Calculations on InCu5Te4 (P4/mmm) with r²SCAN+rVV10 yield a volume of 25.1 Å³/atom.

With DFT (r2SCAN), we obtain for Sc3Au (Pnma) a volume of 22.0 Å³/atom.

Calculations on MnSb2Se5 (P-1) with r²SCAN+rVV10 yield a volume of 25.6 Å³/atom.

With r²SCAN+U, we obtain for Fe2O3 (C2/m) a volume of 11.3 Å³/atom. As measured, Fe2O3 (R-3c) has a volume of 10.06 Å³/atom (diffraction).